Simulation summary

PBE gives VWN2 (Imm2, no. 44) (+0.8% [001] uniaxial strain) a volume per atom of 10 Å^3/atom.
r²SCAN predicts that Mn3O4 (I41/amd, no. 141) (remark: not the ground state) has a volume per atom of 11 Å^3/atom. Measurements on Mn3O4 (I41/amd) find a volume of 11.16 Å³/atom (diffraction).
PBE predicts that HfSiO4 (I-4m2, no. 119) has a volume per atom of 12 Å^3/atom. In experiments on HfSiO4 (I41/amd), the volume is 10.73 Å³/atom (diffraction).
SevenNet-l3i5 (machine-learned potential) predicts that W2CrN3 (P-6m2, no. 187) (remark: not the ground state) has a volume per atom of 10 Å^3/atom.